MnO2 in P4_2nm, tetragonal, point defect N_O, sublattice concentration 1/24 / DFT (PBE) / lattice constant a 4.438 Å / lattice constant c 2.863 Å / mean distance from the doped site to its 3 nearest neighbours 1.858 Å / change in volume per atom 0.125 %
MnS in R-3m, rhombohedral / DFT (PBEsol) / lattice constant a 3.573 Å / lattice constant c 8.653 Å
Be2MnCo in Fm-3m, cubic / DFT (PBEsol) / lattice constant a 5.248 Å
Li4ZrO4 in Cmcm, orthorhombic / DFT (PBEsol) / lattice constant a 8.166 Å / lattice constant b 7.315 Å / lattice constant c 6.381 Å
PtSeTe in P3m1, trigonal / DFT (PBE) / lattice constant a 3.955 Å / lattice constant c 5.234 Å
Ga6P3AsSb2 in Pm / DFT (PBEsol) / lattice constant a 6.983 Å / lattice constant b 4.029 Å / lattice constant c 9.856 Å
Y2ScInN4 in R-3m / DFT (PBE) / lattice constant a 3.387 Å / lattice constant c 32.52 Å / density 6.067 g/cm³ / mean distance to the nearest neighbour 2.363 Å / shortest distance between two atoms 2.336 Å
A15 Mo3Ge in Pm-3n / DFT (r2SCAN) / lattice constant a 4.940 Å [measured: a = 4.933 Å (A15)]
HfTiC2 in R-3m, B substituting for C, 1 in 14 / DFT (r2SCAN) / lattice constant a 3.192 Å / lattice constant c 15.54 Å / mean distance from the doped site to its 6 nearest neighbours 2.298 Å / change in volume per atom 0.784 %
ZrTiO4 in C2/m, monoclinic / DFT (PBEsol) / lattice constant a 10.90 Å / lattice constant b 3.919 Å / lattice constant c 7.712 Å / density 4.372 g/cm³ / mean distance to the nearest neighbour 1.949 Å / β of the conventional cell 110.6 ° [measured: ZrTiO4 (orthorhombic, Pbcn): density = 5.06 g/cm³]
WMoAl10 in P312, trigonal / DFT (PBE) / lattice constant a 4.912 Å / lattice constant c 8.882 Å
FeNi6 in R-3m, rhombohedral / DFT (PBE) / lattice constant a 2.494 Å / lattice constant c 42.89 Å
InGaBi2 in R-3m, rhombohedral, point defect Cd_In, sublattice concentration 1/7 / DFT (PBE) / lattice constant a 4.261 Å / mean distance from the doped site to its 6 nearest neighbours 3.129 Å / change in volume per atom -0.436 %
AgP2 in P2_1/c, monoclinic / DFT (PBE) / lattice constant a 6.241 Å / lattice constant b 5.116 Å / lattice constant c 7.892 Å [measured: a = 6.217, b = 5.059, c = 7.806 Å (on the paper's own axes)]
PtNiGeSi in Pmn2_1, orthorhombic / DFT (PBE) / lattice constant a 3.530 Å / lattice constant b 5.597 Å / lattice constant c 5.924 Å / density 10.06 g/cm³ / mean distance to the nearest neighbour 2.428 Å / shortest distance between two atoms 2.396 Å
SnHf3O8 in Immm, orthorhombic / DFT (PBEsol) / lattice constant a 6.404 Å / lattice constant b 6.778 Å / lattice constant c 6.818 Å / density 8.777 g/cm³ / mean distance to the nearest neighbour 2.071 Å / shortest distance between two atoms 2.067 Å